[PET-OMat-S+D3(BJ) (machine-learned potential)] RbAgTe in P63/mmc: volume per atom = 33.5 Å3/atom
[HSE06] SnRuNb6 in Pm-3: volume per atom = 17.5 Å3/atom
[HSE06] Al3GaAsSb3 in P3m1, under uniaxial strain of +1.2% in the [0001] direction: volume per atom = 27.9 Å3/atom
[PBEsol] HfAlB4 in P6/mmm, 1 + 1 superlattice: volume per atom = 9.1 Å3/atom
[HSE06] manganese aluminum in P4/mmm (remark: doubtful): volume per atom = 14.9 Å3/atom
[PBEsol] Cd3ZnBa2Ge4 in C222: volume per atom = 23.4 Å3/atom
[TM] cubic perovskite strontium ferrate(IV): volume per atom = 11.2 Å3/atom
[SevenNet-l3i5 (machine-learned potential)] Pb3La in R-3m: volume per atom = 30.7 Å3/atom [lab value: Pb3La (Pm-3m): volume 29.52 Å³/atom (diffraction)]